First-principles data

Calculations on trigonal C1 Mo1 N1 Ta1 [P3m1] with PBEsol yield a volume of 10.5 Å³/atom.
Calculations on titania(B) [C2/m] with GFN1-xTB (tight binding) yield a volume of 10.6 Å³/atom. Experiment gives TiO2 (P42/mnm) a volume of 10.38 Å³/atom (diffraction).
Calculations on B2 TiZn [Pm-3m] (-1.6% biaxial strain in the (001) plane) with PBE yield a volume of 15.4 Å³/atom.
Calculations on tetragonal ordered PbSn$_{0.5}$Ge$_{0.5}$ [P$\bar{4}$m2] with WC yield a volume of 34.6 Å³/atom.
With revPBE, we obtain for tetragonal HfO$_2$ (hafnium dioxide) [P4$_2$/nmc] ((110)-plane biaxial strain: -1%) a volume of 11.4 Å³/atom. Experimentally, unstrained HfO2 (P21/c) has a volume of 11.53 Å³/atom (diffraction).
With MACE-MPA-0 (machine-learned potential), we obtain for rhombohedral ordered Ga$_{0.25}$Al$_{0.75}$As [R3m] a volume of 23.4 Å³/atom.
Calculations on orthorhombic Ge1 O2 Si1 Sr6 [Imm2] with BLYP+D3(BJ) yield a volume of 25.1 Å³/atom.
With PBEsol, we obtain for cubic AuSb$_2$ (gold diantimonide) [Fm$\bar{3}$m] a volume of 25.9 Å³/atom. Experimentally, AuSb2 (Fm-3m) has a volume of 24.57 Å³/atom (diffraction).